CTi2 (P-3m1) was studied in r²SCAN, where its volume equals 13.3 Å³/atom. Within r²SCAN, CsHgLuTe3 (Cmcm) is found to have a net moment of 0.00 μB/atom. Within r²SCAN, the (111) surface of NbOs2Zr (Fm-3m) is found to have a work function of 3.17 eV. AlPtY (Pnma) was studied in PBE, where its density equals 8.67 g/cm³, its energy above competing phases equals -70 meV/atom, its cohesive energy equals 5.54 eV/atom and its states at Fermi level equals 0.52 per eV per atom. Within r²SCAN, Cs2IrO4Pt (C2/m) (remark: the magnetic order is undecided) is found to have a largest atomic moment of 0.21 μB, a magnetisation of 0.03 T, a size of the spin polarisation at Fermi level of 54 % and a lead of parallel spins over the best other order of 0.0 meV per magnetic atom. Within r²SCAN, Ta2Os5IrB (P4/nmm) is found to have an energy of formation of -0.36 eV/atom. Within r²SCAN, GeMn2O6 (P21) is found to have a density of 5.56 g/cm³, an energy above competing phases of 4 meV/atom and a cohesive energy of 4.98 eV/atom. La3Se4 (I-43d) (NSP calculation) was studied in r²SCAN, where its shear modulus equals 23 GPa and its Young's modulus equals 61 GPa. Within r2SCAN+rVV10, MgH2SO4F2 (C2/c) is found to have a volume of 11.4 Å³/atom. As4Na3Sr3V (P63mc) was studied in r²SCAN, where its volume equals 27.8 Å³/atom. Within PBE, CuNdSe2 (P21/c) (remark: 4f levels left out) is found to have a theoretical least direct gap of 0.73 eV. Within r2SCAN+rVV10, Te3Tl2 (C2/c) is found to have a net moment of 0.00 μB/atom. Within r²SCAN, Mn4Ni4PtSn (R-3m) is found to have a largest atomic moment of 3.83 μB, a magnetisation of 0.00 T, a size of the spin polarisation at Fermi level of 0.0 % and a lead of parallel spins over the best other order of -7 meV per magnetic atom. Within PBEsol+DMFT at 600 K, Ba2Co2As2Cl (I4/mmm) (double counting: following, kelvin: 600) is found to have a magnetic ions' share of the states at the poorer edge of the gap by DMFT, taken as 0 if there is no gap or a wide band sets it of 0.0 %. rhombohedral CoF6Zr was studied in r2SCAN+U, where its volume equals 15.1 Å³/atom. Experimentally, it has a volume of 15.07 Å³/atom (diffraction). Cr2NiS4 (I41/amd) was studied in r²SCAN, where its density equals 4.10 g/cm³, its cohesive energy equals 4.24 eV/atom and its states at Fermi level equals 0.47 per eV per atom.